First-principles data

With r²SCAN, we obtain for hcp Os (at a pressure of 7.5 GPa) a cell length a of 2.724 Å, a unit cell dimension c of 4.300 Å, a D_calc of 22.86 g/cm^3, a ⟨d_NN⟩ of 2.664 Å, a shortest Os–neighbor distance in the first coordination shell of 2.664 Å and a largest Os–ligand distance in the first coordination shell of 2.724 Å. In experiments on Os (cph, P63/mmc) at ambient pressure, the density is 22.61 g/cm³ (293 K). In experiments on Os (hcp, P63/mmc) at ambient pressure, a = 2.731, c = 4.32 Å (293 K).
With GGA-PBE, we obtain for Ti4Hf3N7 (space group #71) (applied [100]–[010] shear of +3.6%) a ⟨d_NN⟩ of 2.159 Å, a shortest N–neighbor distance in the first coordination shell of 2.127 Å and a largest N–ligand distance in the first coordination shell of 2.265 Å.
With HSE06@PBE, we obtain for Al3InN4 (space group #8) (-0.5% axial strain in the [001] direction) a calculated minimum direct band gap of 3.505 eV.
With revPBE, we obtain for In2NP (space group P3m1) a mean density of states in a window of roughly ±0.2 eV centred on E_F of 0.120 states/eV per atom.
With EAM (force field), we obtain for NiCoFe6 (space group #38) (ε_biax = +0.5% in the (001) plane) a V/N of 11.7 Å³ per atom.
Calculations on MgFBr (space group #194) with HSE yield a calculated bandgap of 5.17 eV.
Calculations on YSc6AlN8 (space group Pmm2) (+3% shear strain between [001] and [100]) with MACE-MPA-0 (machine-learned potential) yield a ΔE vs. the undeformed cell of 3.803 meV/atom and a shear stress σ_s of 3.518 GPa.
Calculations on Ni3N4 (space group #227) with GGA-PBE yield a mean density of states in a window of roughly ±0.4 eV centred on E_F of 0.559 states/eV per atom.
Calculations on NiLa2SiO6 (space group #123) (at a pressure of 6 GPa) with GGA-PBEsol (remark: not the ground state) yield a mean density of states in a window of roughly ±0.2 eV centred on E_F of 0.149 states/eV per atom, a spin polarization near the Fermi level of -57.78 % and a largest on-site spin moment of 0.408 μB.
Calculations on B1 ZrN with GGA-PBEsol yield a V/N of 11.8 Å³ per atom. Experimentally, it has a volume of 11.99 Å³/atom (diffraction).
With EAM (force field), we obtain for CoAg (space group R-3m) (+2.25% uniaxial strain along [0001]) a V/N of 14.4 Å³ per atom.
Calculations on B2 FeCo with r²SCAN yield a mean density of states in a window of roughly ±0.2 eV centred on E_F of 0.333 states/eV per atom, an average Fermi velocity of 6.804 10⁵ m/s, a spin polarization near the Fermi level of -20.64 % and a largest on-site spin moment of 3.049 μB. When it is measured, the ordered moment is 3 μB (B2, for Fe, ordered alloy, approximate value, polarised neutron diffraction).
Calculations on MoW3O12 (space group #75) with PET-MAD-S 1.6 (machine-learned potential) yield a V/N of 13.6 Å³ per atom.
Calculations on HfO2 (space group Pca21) with GGA-PBE yield a cell length a of 5.294 Å, a b lattice parameter of 5.069 Å, a unit cell dimension c of 5.101 Å, a D_calc of 10.21 g/cm^3 and a ⟨d_NN⟩ of 2.074 Å. Experimentally, HfO2 (phase not stated) has a density of 10.108 g/cm³ (X-ray diffraction).
Calculations on WTa2N3 (space group #189) with GGA-PBE yield a lowest optical-branch frequency at the BZ center (negative for an imaginary mode) of 143.9 cm-1.
With GGA-PBEsol, we obtain for Ti2V4TaNbSi8 (space group Amm2) (-1.6% uniaxial strain along [100]) a largest Ta–ligand distance in the first coordination shell of 3.106 Å and an average strain perpendicular to the loading direction of 0.736 %.
Calculations on cubic ZrSrO3 with PBEsol0 yield a calculated minimum direct band gap of 5.936 eV.
Calculations on NbHf3S8 (space group #10) (+3% axial strain in the [010] direction) with r2SCAN+D3(BJ) yield a ΔE vs. the undeformed cell of 8.305 meV/atom and a uniaxial stress (tension positive) of 4.097 GPa.
Calculations on 24R-SiC (applied [1-100]–[0001] shear of +4.5%) with Tersoff (force field) yield a ΔE vs. the undeformed cell of 12.23 meV/atom and a shear stress σ_s of 8.900 GPa.
Calculations on H2CdTiO4 (space group #6) with MACE-MPA-0 (machine-learned potential) yield a V/N of 10.0 Å³ per atom.
With GGA-PBE, we obtain for Ni2Fe3 (space group #123) a cell length a of 2.500 Å, a unit cell dimension c of 18.25 Å, a D_calc of 8.294 g/cm^3 and a ⟨d_NN⟩ of 2.500 Å.
With r²SCAN, we obtain for antifluorite PbMg2 a V/N of 26.5 Å³ per atom. Measurements on PbMg2 (Fm-3m) find a volume of 26.62 Å³/atom (diffraction).
Calculations on AuSrAs (space group #194) with GGA-PBE yield a V/N of 25.4 Å³ per atom.
With DFT-LDA, we obtain for Sn2PI (space group #26) a calculated bandgap of 0.00 eV.